Within r2SCAN+rVV10, with independent particles, Hg₂Te₅Tl₅ (C2/m) is found to have an Im(ñ) of the film at 365 nm of 2.51 and a n_film(365 nm) of 3.00. Experimentally, LaO9P3 (C2221) has a volume of 13.90 Å³/atom (diffraction). LaO₉P₃ (C222₁) was studied in r2SCAN+rVV10, where its mean atomic volume equals 14 Å³/atom. GaLaTe₂ (Pmc2₁) was studied in HSE06 hybrid DFT, where its theoretical density equals 6.13 g/cm^3 and its decomposition energy (negative if stable) equals 61 meV/atom. Within TASK, CuOSeY (P4/nmm) is found to have a theoretical energy difference ΔE_g between the smallest direct and fundamental band gaps in TASK of 0.00 eV. Al₄Co₅Fe (P4/mmm) was studied in r2SCAN meta-GGA, where its magnetic moment equals 0.6 Bohr magnetons per atom. The (111) face of Nb₂Si₂W (P4/mbm) was studied in r2SCAN meta-GGA, where its electron work function equals 4.5 eV. RuTmZn (Pnma) was studied in r2SCAN meta-GGA, where its logarithmic moment ω_log of the Eliashberg spectral function at the r2SCAN level equals 10.8 meV and its λ⟨ω²⟩ (r2SCAN) equals 57 meV². Sc₄Se₃Tl (P6₃/mmc) was studied in DFT (PBEsol), where its enthalpy of formation equals -1.4 eV atom⁻¹. Within r2SCAN meta-GGA, the (010) face of double perovskite Ca₂IrMgO₆ is found to have a surface energy γ of 1.3 J m-2. EuGd₂Te₄ (Pnma) (temperature: 300) was studied in Boltzmann equation in PET-OMat, on a structure that the potential relaxed and DFT didn't (remark: without scattering by spins), where its lattice contribution to the thermal conductivity along b at 300 K (Boltzmann transport, ML interatomic potential) equals 0.91 W/(m K) and its κ_L along c at 300 K (MLIP-BTE) equals 0.54 W/(m K). The (100) face of HfN₄Zr₂ (Pnma) was studied in r2SCAN meta-GGA, where its surface energy γ equals 1.4 J m-2. AlPSZn (R3m) was studied in Boltzmann equation in r2SCAN, where its coherence fraction κ_C/(κ_P + κ_C) at 300 K from r2SCAN BTE calculations equals 0.00 %, its ratio of largest to smallest principal lattice thermal conductivity at 300 K from the phonon Boltzmann equation at the r²SCAN level equals 1.17, its 300 K lattice thermal conductivity (LTC) in the lowest-κ direction from r2SCAN Boltzmann transport calculations equals 19.44 W/(m K), its mean relative phonon linewidth at 300 K (BTE, r2SCAN) equals 0.90 % and its r2SCAN direction-averaged lattice thermal conductivity κ_L at 300 K equals 21.6 W/(m K). Measurements on Ag2S (P21/c) find a band gap of 1.0 eV (diffuse reflectance spectroscopy). Within HSE06 hybrid DFT, Ag₂S (Cmcm) is found to have a theoretical E_g of 2.1 eV. Within r2SCAN+U, LuO₃Ti perovskite is found to have a magnetic moment of 0.2 Bohr magnetons per atom. Within r2SCAN+U, MnAsO4 (P21/c) is found to have a theoretical density of 4.46 g/cm^3 and a decomposition energy (negative if stable) of -3 meV/atom. CrB-type SiY (Cmcm) was studied in r2SCAN+rVV10, where its magnetic moment equals 0.0 Bohr magnetons per atom. Within r2SCAN meta-GGA, IrO₄Sc (P2₁/c) is found to have an enthalpy of formation of -2.1 eV atom⁻¹. Within r2SCAN meta-GGA, BeSnAsP (Cc) is found to have a magnetic moment of 0.0 Bohr magnetons per atom. Bi₃La₂Sn₃ (Pmmm) was studied in r2SCAN+rVV10, where its second-highest principal plasma energy divided by the highest equals 0.92, its planar-surface α_s equals 27 %, its T_vis (daylight, 200 nm thick film) equals 0.00 %, its localised surface plasmon Q factor (−ε_1/ε_2) for 555 nm light equals 0.59, its reflectance (555 nm) equals 67 % and its reflectance difference between polarizations at 555 nm equals 3 points. Within r2SCAN meta-GGA, the (101) face of Au₄Ba₃Sn₄ (Immm) is found to have a surface energy γ of 0.6 J m-2. In the lab, B4O7Sr (Pmn21) shows a volume of 8.42 Å³/atom (diffraction). Within r2SCAN+rVV10, B₄O₇Sr (Pmn2₁) is found to have a mean atomic volume of 8 Å³/atom. Pt₆TaZn (P4/mmm) was studied in r2SCAN meta-GGA, where its mean atomic volume equals 15 Å³/atom. O₁₂Y₄Zr₃ (P1̄) was studied in derived from AMSET without the carriers' screening of phonons (r2SCAN's bands fitted to HSE06's, with spin-orbit coupling), and from the phonons' Boltzmann equation (r2SCAN), where its ZT_max (n-type, T = 900 K, κ_ph scaled from 300 K) equals 0.0498. Within r2SCAN meta-GGA, O₇Sc₂Sn₂ (Pmmn) is found to have a bulk modulus K of 196 GPa. Within r2SCAN+U, NbO₄Ti (I4₁md) is found to have a shear modulus μ of 93 GPa and a tensile modulus of 243 GPa. KRbTe (P4/nmm) was studied in HSE06+D3, where its mean atomic volume equals 41 Å³/atom. Within r2SCAN+rVV10, Ta3NbV4O20 (Pm) is found to have a theoretical density of 4.21 g/cm^3, a decomposition energy (negative if stable) of 6 meV/atom and an atomization energy per atom of 6.68 eV atom⁻¹. AlGeSr (P6̄m2) was studied in r2SCAN, harmonic, where its lowest Γ-point optical phonon frequency (r2SCAN, negative if imaginary) equals 56 1/cm, its max. phonon frequency at q = 0 (r2SCAN, without NAC) equals 359 1/cm, its min. cell-doubling phonon freq. (r2SCAN, imaginary as negative) equals 17 1/cm and its phonon cutoff frequency from r2SCAN equals 360 1/cm. Within PBEsol, for one domain at 0 K, AgGaO₄Si (R3c) is found to have an absolute value of the piezoelectric charge constant d_33 along the c axis of 6.1 pC/N. Within r2SCANh, of the electrons alone, at long wavelengths, AgBSe₂ (I4̄2d) is found to have a n_max − n_min of 0.123 and a real part of the refractive index of 2.748. CoCuSc₂Sn₂ (P3m1) was studied in r2SCAN+rVV10, from the optical spectrum, where its plasma frequency ω_p of the free electrons equals 2.09 eV. BeLiP (P4/nmm) was studied in HSE06 hybrid DFT, where its largest eigenvalue of the κ_l tensor at 300 K (HSE06 + BTE) equals 11.30 W/(m K).